Computed values

compound; symmetry; case; method; average volume per atom [Å³/atom]; measured
Mn2Co4SiGe; P4/mmm; +1% biaxial strain in the (001) plane; MACE-MPA-0 (machine-learned potential); 11.5; -
Fe3Zn; Immm; -; DFT-PBEsol; 11.6; -
HfCSi2O8; P3; -; DFT-r2SCAN; 14.9; -
Bi2S3; P31c; -1.6% equibiaxial strain in (0001); DFT-r2SCAN; 26.0; unstrained Bi2S3 (Pnma): volume 25.11 Å³/atom (diffraction)
InGaS3; Cmc21; -2.4% equibiaxial strain in (010); r²SCAN+D3(BJ); 21.6; -
IrCu6; R-3m; +1% uniaxial strain along [0001]; DFT-r2SCAN; 12.1; -
Nb2TiMo; P4/mmm; uniaxially strained by +1% along [001]; DFT-PBEsol; 16.6; -
HfTi2PdNi3P4; Pm; 8 GPa; DFT-PBEsol; 13.3; -
Sc4Ag2CuAl; R-3m; -; DFT-r2SCAN; 19.1; -
Au2GaSe3; Cc; -; N12; 24.7; -
V3S; I-42m; -; DFT-PBEsol; 12.2; volume 12.86 Å³/atom (diffraction)
Rb2PdSSe; Cm; -; DFT-r2SCAN; 28.1; -